DFT results

compound & symmetry & system & theory & result & observed \\
\hline
cubic Ti$_6$Co$_8$Be$_{15}$ & Fm$\bar{3}$m & - & r²SCAN & volume 10.4 Å³/atom & - \\
Pt3Tl & P63/mmc & (10-10) surface & RPBE & DFT-RPBE adsorption energy E$_{ads}$ of O 1.77 eV; RPBE-calculated adsorption energy E$_{ads}$ for OH 0.76 eV; energy of adsorption of O minus that of OH using the Hammer–Hansen–Nørskov revised PBE (RPBE) functional 1.01 eV & - \\
monoclinic MgAl$_2$Te$_4$ & Pc & - & derived from HSE06, and from the study of doping limits (r2SCAN+rVV10, against HSE06's band edges) & separation of the n-type and p-type Fermi-level pinning energies 1.36 eV & - \\
monoclinic Mg$_2$V$_2$O$_7$ (magnesium pyrovanadate) & P2$_1$/c & - & r²SCAN & ΔE$_f$ -2.76 eV/atom & Mg2V2O7 (phase not stated): formation enthalpy = -2836 kJ/mol (298 K) \\
hexagonal Zr$_2$Mo$_3$C$_5$ & P$\bar{6}$m2 & dilute Cu dopant & LDA & solution energy of Cu 2.70 eV; enthalpy of dissolution per Cu atom at saturation 2.70 eV; volume change per Cu solute atom 8.5 Å3; excess of the dissolution enthalpy at saturation over its element-referenced value 0.00 eV & - \\
cubic Cu$_3$Ti$_3$O$_8$ & P4$_3$32 & neutral O vacancy (V$_{O}$) & r²SCAN & vacancy-induced change in total magnetic moment 0.00 μ_B & - \\
Y2Sc4WN8 & C2/m & (110) surface & r²SCAN & surface formation energy 1.01 J/m^2 & - \\
Nb2O5 & I-4 & - & HSE06 & magnetic moment 0.00 μB/atom & - \\
Ta & Im-3m & (211) surface & r²SCAN & vacuum work function 3.94 eV & work function = 4.45 eV ((211) face) \\
rhombohedral In$_4$TiO$_8$ & R3 & - & HSE06 & computed E$_g$^dir 3.50 eV; computed energy gap including spin-orbit interaction 3.42 eV & - \\
triclinic Ba$_4$Fe$_3$Cr(SO$_4$)$_8$ & P1 & - & r2SCAN+U & density 3.71 g/cc; decomposition energy ΔE$_d$ (compound minus competing phases) 62 meV/atom & - \\
tetragonal Pr$_2$VO$_4$(AsO$_4$) & I$\bar{4}$m2 & - & r2SCAN+rVV10 & volume 14.6 Å³/atom & - \\
trigonal LiSbTe$_2$ & P$\bar{3}$m1 & - & HSE06 & computed E$_g$^dir 1.21 eV; computed energy gap including spin-orbit interaction 0.73 eV & - \\
hexagonal PtRhO$_2$ & P6$_3$/mmc & - & r²SCAN & magnetic moment 0.00 μB/atom & - \\
cubic Sr$_4$GeP$_4$ & P$\bar{4}$3n & - & r²SCAN & rigidity modulus 32 GPa; Young's modulus (Y) 80 GPa & - \\
tetragonal Na$_2$NiCuAl$_4$Si$_2$ & I4/mmm & - & r²SCAN & ΔE$_f$ -0.19 eV/atom & - \\